crystal, symmetry, case, functional, remark, result, experiment
Fe2LaAsN, Cmcm, -, GGA-PBEsol, -, "near-Fermi-level density of states (DOS, window half-width ≈ 0.2 eV) 0.598 states/eV per atom", -
L10 FePt, -, "(110) facet, 3.8-Å-thick slab", GGA-PBE, -, "near-Fermi-level density of states (DOS, window half-width ≈ 0.2 eV) 0.944 states/eV per atom; spin polarization around the Fermi energy -56.90 %; largest local magnetic moment (spin contribution) 3.086 Bohr magnetons", -
CdI2-type nickel ditelluride, -, -, LDA, -, "near-Fermi-level density of states (DOS, window half-width ≈ 0.2 eV) 0.575 states/eV per atom; average electron speed at the Fermi level 5.596 10⁵ m/s", -
ScBS3, I-4m2, -, GGA-PBEsol, doubtful, "near-Fermi-level density of states (DOS, window half-width ≈ 0.2 eV) 0.222 states/eV per atom", -
Rh, Fm-3m, "(110) surface, 8.0 Å film", GGA-PBEsol, -, "near-Fermi-level density of states (DOS, window half-width ≈ 0.2 eV) 1.610 states/eV per atom", -
CuAu-type PtNi, -, -, WC, -, "near-Fermi-level density of states (DOS, window half-width ≈ 0.2 eV) 1.471 states/eV per atom; average electron speed at the Fermi level 3.286 10⁵ m/s; spin polarization around the Fermi energy -51.04 %; largest local magnetic moment (spin contribution) 0.745 Bohr magnetons", "Ni0.5Pt0.5 (alloy, Fm-3m): ordered moment 0.28 μB (for Ni, magnetic diffuse neutron scattering)"
MnCaSi, P4/nmm, "(100) facet, 3.9-Å-thick slab", RPBE, -, "near-Fermi-level density of states (DOS, window half-width ≈ 0.2 eV) 0.692 states/eV per atom; spin polarization around the Fermi energy -9.90 %; largest local magnetic moment (spin contribution) 3.394 Bohr magnetons", -
Pd2LaAs2, I4/mmm, "(100) facet, 10.6-Å-thick slab", r2SCAN+SOC, -, "near-Fermi-level density of states (DOS, window half-width ≈ 0.2 eV) 0.366 states/eV per atom", -
alpha-ditantalum carbide, P-3m1, -, LDA, -, "near-Fermi-level density of states (DOS, window half-width ≈ 0.2 eV) 0.238 states/eV per atom; average electron speed at the Fermi level 4.120 10⁵ m/s", -
WTa2Si6, C222, "(001) facet, 19.6-Å-thick slab", GGA-PBEsol, -, "near-Fermi-level density of states (DOS, window half-width ≈ 0.2 eV) 0.496 states/eV per atom", -
Hf2TiC3, Immm, "(010) surface, 4.5 Å film", r²SCAN, "doubtful: the k-mesh, or the interpolation on it, may be too coarse", "near-Fermi-level density of states (DOS, window half-width ≈ 0.2 eV) 0.104 states/eV per atom", -
hafnium(IV) telluride (HfTe2), P-3m1, -, LDA, -, "near-Fermi-level density of states (DOS, window half-width ≈ 0.2 eV) 0.307 states/eV per atom; average electron speed at the Fermi level 5.147 10⁵ m/s", -
PtCu2, I4/mmm, "(100) surface, 6.9 Å film", GGA-PBEsol, -, "near-Fermi-level density of states (DOS, window half-width ≈ 0.2 eV) 0.496 states/eV per atom", -
WTaSi4, -, "slab model of the (010) surface, ~8 Å slab cut parallel to {001} of the tetragonal parent structure, with Ge occupying the outermost Si sites", LDA, doubtful, "near-Fermi-level density of states (DOS, window half-width ≈ 0.2 eV) 0.424 states/eV per atom", -
CuAgZr4, C2/m, "(100) facet, 11.4-Å-thick slab", r²SCAN, -, "near-Fermi-level density of states (DOS, window half-width ≈ 0.2 eV) 1.367 states/eV per atom", -
InPN2, P3m1, -, PBE+D3(BJ), -, "near-Fermi-level density of states (DOS, window half-width ≈ 0.2 eV) 0.215 states/eV per atom; average electron speed at the Fermi level 4.841 10⁵ m/s", -
fcc elemental cadmium, -, "(111) facet, 7.6-Å-thick slab", PW91, "doubtful: the k-mesh, or the interpolation on it, may be too coarse", "near-Fermi-level density of states (DOS, window half-width ≈ 0.2 eV) 0.309 states/eV per atom", -
Zn2HfBa, P4/mmm, "(110) facet, 9.9-Å-thick slab", GGA-PBE, -, "near-Fermi-level density of states (DOS, window half-width ≈ 0.2 eV) 0.828 states/eV per atom", -
Mo4W, C2/m, "(100) facet, 6.5-Å-thick slab", GGA-PBE, -, "near-Fermi-level density of states (DOS, window half-width ≈ 0.2 eV) 1.075 states/eV per atom", -
MnP-type nickel monosilicide, -, -, GGA-PBE, -, "near-Fermi-level density of states (DOS, window half-width ≈ 0.2 eV) 0.293 states/eV per atom", -
indium metal (In), Fm-3m, -, GGA-PBE, -, "near-Fermi-level density of states (DOS, window half-width ≈ 0.2 eV) 0.426 states/eV per atom; average electron speed at the Fermi level 15.12 10⁵ m/s", -
delta-SnAu, -, -, r²SCAN, -, "near-Fermi-level density of states (DOS, window half-width ≈ 0.2 eV) 0.303 states/eV per atom; average electron speed at the Fermi level 11.81 10⁵ m/s", -
fcc lanthanum metal, Fm-3m, "(001) facet, 10.3-Å-thick slab", LDA, -, "near-Fermi-level density of states (DOS, window half-width ≈ 0.2 eV) 1.882 states/eV per atom", -
ZrHf3N4, C2/m, -, LDA, -, "near-Fermi-level density of states (DOS, window half-width ≈ 0.2 eV) 0.302 states/eV per atom", -
Co2NiSi6, Immm, "(100) surface, 5.6 Å film", GGA-PBE, -, "near-Fermi-level density of states (DOS, window half-width ≈ 0.2 eV) 0.505 states/eV per atom", -
VSi2, -, "(0001) film, about 11 Å thick", LDA, doubtful, "near-Fermi-level density of states (DOS, window half-width ≈ 0.2 eV) 0.897 states/eV per atom", -
Pt2Mo-type Ni2V, Immm, "(100) facet, 7.5-Å-thick slab", LDA, -, "near-Fermi-level density of states (DOS, window half-width ≈ 0.2 eV) 1.106 states/eV per atom", -
TiMoN2, P-6m2, "(11-20) surface, 5.7 Å film", GGA-PBE, -, "near-Fermi-level density of states (DOS, window half-width ≈ 0.2 eV) 0.718 states/eV per atom", -
ZrWC2, -, "(11-20) film, about 9 Å thick (on the ordered crystal's own axes)", r²SCAN, -, "near-Fermi-level density of states (DOS, window half-width ≈ 0.2 eV) 0.441 states/eV per atom", -
tetragonal FeTe, P4/nmm, "sheet, 4 layers", rev-vdW-DF2, -, "near-Fermi-level density of states (DOS, window half-width ≈ 0.2 eV) 0.692 states/eV per atom; spin polarization around the Fermi energy 13.46 %; largest local magnetic moment (spin contribution) 1.981 Bohr magnetons", -
RuPdZnPb, P4mm, "(110) surface, 9.1 Å film", GGA-PBEsol, -, "near-Fermi-level density of states (DOS, window half-width ≈ 0.2 eV) 0.571 states/eV per atom", -
niobium(III) nitride (NbN), -, "slab model of the (10-10) surface, ca. 10 Å thick, outermost niobium exchanged for tantalum", LDA, -, "near-Fermi-level density of states (DOS, window half-width ≈ 0.2 eV) 0.472 states/eV per atom", -